Within r2SCAN, MgTi2N in P63/mmc is found to have an E$_{form}$ of -1.02 eV atom⁻¹.
Within r2SCAN, NaCu$_4$Se$_4$ in P6$_3$/mmc is found to have a volumetric mass density of 5.59 g cm⁻³, an atomisation energy per atom of 3.36 eV atom⁻¹ and a DOS at E$_F$ of 0.26 per eV per atom.
SrEuPt2P2 in P-3m1 was studied in r2SCAN, where its B$_0$ equals 98 GPa.
Within HSE06, K$_4$MnPd$_3$F$_{12}$ in P-1 is found to have a site magnetic moment (max.) of 4.30 μB and a saturation magnetization of 0.42 T.
Within PBE0, HfZr$_2$Si$_3$O$_{12}$ in Fddd is found to have a volumetric mass density of 5.42 g cm⁻³.
Within r²SCAN+rVV10, Cr$_2$Se$_2$BrCl in P3m1 is found to have an E$_{form}$ of -1.07 eV atom⁻¹.
Ba3Fe3O7 in P4/mmm was studied in r²SCAN+U, where its average volume per atom equals 14.8 Å³ per atom.
CuCl in Pnnm was studied in r²SCAN+rVV10, where its E$_{form}$ equals -0.57 eV atom⁻¹. Measurements on CuCl (F-43m) find a formation enthalpy of -137.2 kJ/mol, or -0.711 eV/atom.
Within HSE06, Ca$_2$SiB$_2$O$_7$ in P2$_1$ is found to have an average volume per atom of 10.1 Å³ per atom. Experimentally, Ca2SiB2O7 (P-421m) has a volume of 10.19 Å³/atom (diffraction).
Within r2SCAN, Hf$_4$CoP in P321 is found to have a calculated E$_g$ of 0.00 eV.
NaFeS$_2$ in R3 was studied in r2SCAN, where its E$_{form}$ equals -0.84 eV atom⁻¹.
Within DD-r²SCANH with spin-orbit coupling, BaClF in Pnma is found to have an E$_g$^dir − E$_g$ (DD-r2SCANH) of 0.00 eV.
Within r2SCAN, LuHf$_2$TaO$_8$ in C2 is found to have an average volume per atom of 11.6 Å³ per atom.
La$_2$ReO$_5$ in I4/m was studied in PBE, where its volumetric mass density equals 7.39 g cm⁻³, its formation energy with respect to competing phases equals -48 meV per atom and its atomisation energy per atom equals 6.81 eV atom⁻¹.
Within r²SCAN+rVV10, Pb2CdO2Br2 in Cmc21 is found to have an E$_{form}$ of -1.25 eV atom⁻¹.
GdScSi$_2$ in Pmn2$_1$ was studied in PBE, where its E$_{form}$ equals -0.80 eV atom⁻¹.
K2LiDyCl6 in R3 was studied in r²SCAN+rVV10, where its volumetric mass density equals 2.72 g cm⁻³.
TlCrO$_2$ in P2$_1$/m was studied in r²SCAN+rVV10, where its site magnetic moment (max.) equals 2.36 μB, its saturation magnetization equals 0.00 T and its lowest energy among non-FM spin configurations, referenced to FM equals -46.4 meV per magnetic atom.
Within r2SCAN, a (0001)-oriented surface of Li$_5$Nd$_4$LuSe$_2$S$_8$ in R-3m (a different cut) (remark: may be polar) is found to have a specific surface energy of 1.02 J/m².
SO3I2Cl in C2/m was studied in r2SCAN, where its electronic part of the relative permittivity at the r²SCAN level equals 4.65.
Within r2SCAN, HfCoSn in P-62m is found to have a B$_0$ of 149 GPa.
K$_2$ZrS$_3$ in P2$_1$/m was studied in rev-vdW-DF2, where its magnetization M equals 0.00 μB/atom.
NpNiB4 in P4/mmm was studied in r2SCAN, where its site magnetic moment (max.) equals 3.11 μB, its saturation magnetization equals 0.00 T, its unsigned degree of spin polarisation at E$_F$ equals 0.0 % and its lowest energy among non-FM spin configurations, referenced to FM equals -175 meV per magnetic atom.
Ag$_3$V$_2$F$_{14}$ in P-1 was studied in r²SCAN+U, where its average volume per atom equals 15.1 Å³ per atom.
RbMnF$_4$ in P2$_1$/c was studied in r2SCAN, where its volumetric mass density equals 3.90 g cm⁻³, its formation energy with respect to competing phases equals -16 meV per atom and its atomisation energy per atom equals 4.25 eV atom⁻¹.
Rb2AgLuCl6 in Fm-3m was studied in HSE06, where its average volume per atom equals 30.1 Å³ per atom.
Within r2SCAN, Mn$_2$TlSbTe in I4mm is found to have an average volume per atom of 29.0 Å³ per atom.
CaZn$_2$P$_2$ in P-3m1 was studied in r²SCAN+rVV10, where its volumetric mass density equals 4.11 g cm⁻³, its formation energy with respect to competing phases equals -105 meV per atom and its atomisation energy per atom equals 3.38 eV atom⁻¹.
Within HSE06, rock-salt MnO in Fm-3m is found to have a site magnetic moment (max.) of 4.25 μB, a saturation magnetization of 0.00 T and a lowest energy among non-FM spin configurations, referenced to FM of -89 meV per magnetic atom. Experimentally, it has an ordered moment of 4.58 μB (for Mn).
Rb$_5$K$_2$Te$_3$ in Cmcm was studied in r²SCAN+rVV10, where its magnetization M equals 0.00 μB/atom.
Within r²SCAN+rVV10, Ag$_2$CuPS$_4$ in Pmn2$_1$ is found to have a magnetization M of 0.00 μB/atom.
Within r²SCAN+U+rVV10, Ba2FeO3Br in P4/nmm is found to have a site magnetic moment (max.) of 3.75 μB, a saturation magnetization of 0.00 T and a lowest energy among non-FM spin configurations, referenced to FM of -148 meV per magnetic atom.